C6H14O (C2/m): calculated and measured properties

Volume: experiment: 8.32 Å³/atom (123 K, diffraction) | calculated: r2SCAN+rVV10 7.61 Å³/atom